Computed values

At the vdW-DF3-opt1 level, C$_{10}$Br$_8$N$_2$ (P2$_1$/c, No. 14) (remark: doubtful: it includes the strain energy of another functional's geometry) shows an enthalpy of formation of 0.32 eV atom⁻¹.

At the PBEsol+U level, strontium nickel tungstate (I4/m, No. 87) shows a maximum spin magnetic moment on a single atom of 1.774 μB. As measured, it has an ordered moment of 1.9 μB (tetragonal B-site ordered double perovskite, for Ni, 1.5 K, neutron powder diffraction).

According to r2SCAN+rVV10, NiTaF$_6$ (Fm$\bar{3}$m, No. 225) has a total magnetic moment per atom of 0.27 μB per atom.

According to r²SCAN, W$_2$MnPd$_9$ (P4/mmm, No. 123) has a calculated E$_{gap}$ of 0.00 eV.

According to HSE06+D3(BJ), C$_6$H$_{14}$O$_5$ (C2, No. 5) (at 3 GPa) has a conduction-band effective mass of 2.89 mₑ.

According to PBEsol+U, EuAgAl$_3$ (I4mm, No. 107) has a total magnetic moment per atom of 1.42 μB per atom.

At the LAK level, RuCu$_3$Al$_6$ (P3m1, No. 156) (remark: doubtful: the cell isn't fully relaxed) shows an average volume per atom of 15.2 A^3/atom.

According to mBJ, Na2NiO2 (Immm) (-1.5% biaxial strain in the (100) plane) has a calculated lowest direct band-gap energy E$_{dir}$ of 2.954 eV.

According to PBEsol, germanium ditelluride (Pa$\bar{3}$, No. 205) (on the lattice of PbTe2) has a Hill shear modulus of 10.62 GPa, a VRH Young's modulus of 24.93 GPa, a C11 of 31.05 GPa, a C12 of 3.60 GPa, a C44 of 8.93 GPa and a Poisson's ratio (Voigt–Reuss–Hill average) of 0.174.

At the PBEsol level, In3Al2PSb4 (Cm) (+4.5% shear strain between [010] and [001]) shows a strain energy per atom of 4.340 meV atom⁻¹ and a shear stress of 1.027 GPa.

According to HSE06, ScPt$_5$Sb (P4/mmm, No. 123) has an average volume per atom of 17.1 A^3/atom.

At the PET-MAD-S 1.6 (machine-learned potential) level, ScZrRuIn (P4mm, No. 99) shows a bulk elastic modulus of 80 GPa.